First-principles data

| Formula | Symmetry | System | Method | Remark | Result | observed |
|---|---|---|---|---|---|---|
| RbZnSeH | R-3m | - | DFT-PBEsol | - | formation energy per atom -0.6 eV/atom | - |
| KNaPH | P3m1 | uniaxial [11-20] strain of +3% | DFT-HSE06 | - | me* 0.28 m_e | - |
| Li5Ir6Al | Immm | - | DFT-HSE06 | - | D(E) averaged from about 0.4 eV below to about 0.4 eV above EF 0.663 states/eV per atom | - |
| MgLa2HfO6 | R-3 | - | DFT-HSE06 | - | formation energy per atom -3.5 eV/atom | - |
| VMo2Si3C6 | P3m1 | - | DFT-r2SCAN | - | density 4.864 g/cm3; ⟨dNN⟩ 1.916 Å; length of lattice vector a 3.106 Å; c-axis length 16.31 Å; avg. NN distance at the V site (4 neighbors) 1.951 Å | - |
| C4H4TlI3N2 | P-1 | at 2 GPa | r²SCAN+D3(BJ) | - | length of lattice vector a 6.954 Å; lattice parameter b 9.104 Å; c-axis length 9.244 Å; density 4.434 g/cm3; ⟨dNN⟩ 1.567 Å; minimum distance from N to its nearest neighbors 1.328 Å | - |
| HfTa3C2 | C2/m | - | DFT-r2SCAN | - | density 14.39 g/cm3; ⟨dNN⟩ 2.205 Å; length of lattice vector a 10.04 Å; lattice parameter b 6.290 Å; c-axis length 7.396 Å; cell angle beta (conventional cell) 132.6 degrees | - |
| SnTeS4 | P2/m | - | rev-vdW-DF2 | doubtful | harmonic mean of the directional hole effective masses 0.516 m_e | - |
| SrIn2O4 | Ama2 | - | DFT-HSE06 | - | me* 0.35 m_e | - |
| Zr2RuNiBi2 | I-42d | - | LC-ωPBE | - | calculated Eg 4.4 eV | - |
| Ca3PSb | Pmmn | - | DD-r²SCANH | - | calculated direct gap Eg,dir 1.498 eV; 50th-percentile optical transition energy 4.068 eV | - |
| WCo4Ga3 | P4/mmm | - | DFT-PBEsol | - | bulk modulus K 226 GPa | - |
| IrNi8 | I4/mmm | - | DFT-r2SCAN | - | calculated Eg 0.0 eV | - |
| L11 AgSbTe2 | - | - | DFT-PBEsol | - | density 7.466 g/cm3; ⟨dNN⟩ 2.966 Å; length of lattice vector a 4.280 Å; c-axis length 20.39 Å; smallest separation between any silver atom and another atom 2.931 Å | a = 4.295, c = 21.073 Å (neutron powder diffraction); AgSbTe2 (Fm-3m): density = 7.12 g/cm³ (composition possibly Ag19Sb29Te52) |
| Ag9Cu | C2/m | uniaxial [001] strain of +2% | DFT-PBEsol | - | cell volume per atom 16 Å³/atom | - |
| Pd8Cu3 | C2/m | - | SevenNet-0 (machine-learned potential) | without LO-TO splitting | highest optical phonon frequency at Γ 186 cm-1 | - |